First-principles data

Task: estimate the r²SCAN result for CaU₃O₁₀ [P1, #1].
Answer: volume 16.4 Å³ per atom

Q: What does r²SCAN give for Sc₂TiC₃ [P6₃/mmc, #194] (spin polarization neglected)?
A: The volume is 12.0 Å³ per atom.

Q: What does r²SCAN give for KNaMn₂P₂ [P4/nmm, #129]?
A: The volume is 20.8 Å³ per atom.

Q: What does GGA-PBE give for Pd₃Sn₇Sb₂ [P-3m1, #164]?
A: The volume is 25.6 Å³ per atom.

Task: estimate the r2SCAN+rVV10 result for Cs₂CuGaCl₆ [Fm-3m, #225].
Answer: volume 24.4 Å³ per atom

Task: estimate the r²SCAN result for Ti₂Co₄SnSi [R-3m, #166].
Answer: volume 12.8 Å³ per atom

Q: What does r2SCAN+rVV10 give for Na₃VO₄·3H₂O [R3, #146]?
A: The volume is 9.2 Å³ per atom.

Q: What does r2SCAN+rVV10 give for Tl₃BiSe₄ [I-43m, #217]?
A: The volume is 28.5 Å³ per atom.

In experiments on BaYCuTe3 (Cmcm), the volume is 30.44 Å³/atom (diffraction).
Task: estimate the GGA-PBEsol result for BaYCuTe₃ [Cmcm, #63].
Answer: volume 29.8 Å³ per atom

Task: estimate the r²SCAN result for ScTaB₃ [Cmcm, #63] (spin polarization neglected).
Answer: volume 10.4 Å³ per atom

Task: estimate the r²SCAN result for TiFe2Co4Al [P4/mmm].
Answer: volume 11.9 Å³ per atom

Task: estimate the r²SCAN result for RuNbO₄ [Pc, #7].
Answer: volume 11.1 Å³ per atom

Task: estimate the GGA-PBE result for ScHfSi [Pnma, #62].
Answer: volume 20.0 Å³ per atom

Task: estimate the r²SCAN result for LiCrW2O8 [P2].
Answer: volume 10.6 Å³ per atom

Task: estimate the r²SCAN result for EuCd2As2 [P-3m1].
Answer: volume 25.1 Å³ per atom

Task: estimate the r²SCAN result for Pa₂Mo₃Si₄ [P2₁/c, #14].
Answer: volume 17.0 Å³ per atom